Computed values

formula	symmetry	case	theory	remark	result	expt.
MgZnHgO3	P2/m	+2% uniaxial strain along [001], other dimensions held	r2SCAN	doubtful: two programs disagree under PBEsol	min. Hg–1NN distance 2.002 Å; distance from mercury to the furthest atom in its first coordination sphere 2.002 Å	-
AuGeBi	No. 156	-	WC	-	lowest zone-center optical phonon frequency (negative if imaginary) 79.99 cm⁻¹	-
AgCaCoH$_6$	No. 216	-	LAK	-	formation energy per atom -0.27 eV atom⁻¹	-
ordered ZnSn$_{0.5}$Ge$_{0.5}$Sb$_2$	No. 82	-	HSE06	-	electron effective mass 0.03 m_0	-
Cr2Co	Fd-3m	-	HSE06	without LO-TO splitting	highest-frequency Γ mode without LO–TO splitting 310 cm⁻¹	-
Ba$_2$ZnF$_6$	No. 164	-1.5% strain applied along the [0001] axis	WC	-	computed direct gap E$_g$,dir 5.813 eV	-
titanium monoarsenide	No. 194	under 7.5 GPa	r2SCAN	-	basal-plane ρ$_e$-ph at room temperature 27.48 μΩ·cm; c-axis ρ$_e$-ph at room temperature 36.01 μΩ·cm; λ$_e$-ph 0.171; mean free path l$_e$ of conduction electrons at room temperature 8.201 nm	-
cadmium nitride	No. 12	lattice fixed to that of Ca$_3$N$_2$	r2SCAN+D4	-	density of states N(E) averaged over approximately E$_F$ ± 0.4 eV 0.200 states/eV per atom	-
La$_2$Rh$_2$Sb	No. 71	-	PET-OMat-S (machine-learned potential)	-	bulk elastic modulus 88 GPa	-
HfFeS$_2$	No. 162	-	HSE06	not the ground state	formation energy per atom -1.00 eV atom⁻¹	-
ordered Ga$_{0.25}$In$_{0.75}$As$_{0.75}$Sb$_{0.25}$	No. 156	-	PBEsol	-	lowest zone-center optical phonon frequency (negative if imaginary) 28.08 cm⁻¹	-
Nb$_2$TaIr	No. 131	-	LDA	-	formation energy per atom -0.42 eV atom⁻¹	-
ScIn$_2$Al	No. 123	-	PBEsol	-	elastic tensor component C$_{33}$ 123.5 GPa; elastic tensor component C$_{44}$ 36.83 GPa; free-carrier plasma energy averaged over all directions 5.846 eV; ω$_p$ (basal plane) 5.968 eV; bare c-axis plasma frequency ω$_p$,c 5.596 eV; ρ × λ (directional average) 11.92 10⁻¹⁶ Ω m²	-
LuYO$_3$	No. 11	-	PBEsol	-	electron effective mass 0.54 m_0	-
BaYZn	No. 123	-	r2SCAN+SOC	-	density of states N(E) averaged over approximately E$_F$ ± 0.2 eV 1.120 states/eV per atom	-
Sr2CN2I2	C2/m	-	PBEsol	-	computed energy band gap 3.81 eV	-
α-elemental boron	No. 166	uniaxially strained by +1.5% along [11$\bar{2}$0], zero transverse strain	r2SCAN	-	computed energy band gap 1.66 eV	unstrained B (β, R-3m): band gap = 1.5 eV (300 K)
CrB-type niobium monoboride	No. 63	-	r2SCAN+SOC	-	formation energy per atom -0.85 eV atom⁻¹	-
cubic trisilicon tetranitride	-	-	SCAN	-	formation energy per atom -1.19 eV atom⁻¹	formation enthalpy = -776 kJ/mol (powder, oxide melt drop solution calorimetry)
AuInTe$_2$	No. 1	-	PET-OMAD-S (machine-learned potential)	-	volume per atom 29.6 A^3/atom	-
Ga$_4$AlN$_4$Sb	No. 44	-	HSE06	-	formation energy per atom -0.28 eV atom⁻¹	-
SrAg$_2$PbGe	No. 5	-	r2SCAN	-	lattice constant a 6.332 Å; cell parameter along the b axis 12.20 Å; c 4.342 Å; ρ 7.931 g/cc; mean nearest-neighbour distance 2.821 Å; mean nearest-neighbour (NN) distance of lead for a coordination number of 8 3.021 Å	-
ordered Mg$_{0.2}$Cd$_{0.2}$Zn$_{0.6}$Te	No. 160	-	PBEsol	-	bulk elastic modulus 44 GPa	-
L12 PtNi$_3$	No. 221	+1.5% (001) biaxial strain	PET-OMat-S (machine-learned potential)	-	energy difference ΔE with respect to the unstrained lattice 4.079 meV/atom; mean in-plane stress σ$_∥$ (positive = tensile) 3.479 GPa	-